Pb2HfSnO6 in I4/m, +1.6% biaxial strain in the (100) plane; HSE06@PBE; computed smallest direct gap: 3.466 eV
monoclinic zirconium tetrachloride in P2/c, under an applied pressure of 4 GPa; HSE06@PBE; computed smallest direct gap: 4.764 eV
orthorhombic Pb2AsTaO6 in Amm2, uniaxial strain ∥ [001]: -1%; HSE06@PBE; computed smallest direct gap: 2.240 eV
WMo3S6Se2 in Pm; r²SCAN+rVV10; computed smallest direct gap: 1.542 eV
cubic Ag3YBr6 in Fm-3m, using the Na3YBr6 cell parameters; HSE06@PBE; computed smallest direct gap: 2.107 eV
orthorhombic Pb4SSeTe2 in Pmm2; HSE; computed smallest direct gap: 0.868 eV
Al4PAsSb2 in I-4; WC; computed smallest direct gap: 1.135 eV
kyanite (Al2SiO5), under an applied pressure of 1.5 GPa; HSEsol; computed smallest direct gap: 7.832 eV; vs observed: Al2SiO5 (kyanite, P-1) at ambient pressure: band gap = 9.4 eV (300 K, normal-incidence specular reflectance)
monoclinic Pb4Zn2SeTe5 in Pm, +1% strain along [100], no Poisson relaxation; PBE0@PBE; computed smallest direct gap: 2.101 eV
monoclinic GeSiS2Se2 in C2, uniaxial strain ∥ [001]: +1%; LDA; computed smallest direct gap: 1.648 eV
orthorhombic silica in C2221, +3% strain along [001], no Poisson relaxation; GW (G0W0 from PBE); computed smallest direct gap: 8.747 eV; vs observed: unstrained SiO2 (P42/mnm): optical gap = 8.75 eV (single crystal, 290 K, optical absorption threshold)
GeAs2S2Te2 in Cm, on the lattice of GeSb2S2Te2; HSE; computed smallest direct gap: 0.554 eV
GeHfO4 in Cmmm; BLYP; computed smallest direct gap: 1.097 eV
cubic Al3GaAs4 in P-43m, biaxial ε∥ = +3%, (111) plane; HSE; computed smallest direct gap: 1.489 eV; vs observed: unstrained Ga0.25Al0.75As (alloy, F-43m): smallest direct gap = 2.42 eV (300 K, Schottky barrier photoresponse)
trigonal HfSnS2Se2 in P3m1, biaxial ε∥ = -1.5%, (0001) plane; GW (G0W0 from PBE); computed smallest direct gap: 1.781 eV
cubic sodium hexafluoroantimonate in Fm-3m; PW91+SOC; computed smallest direct gap: 5.066 eV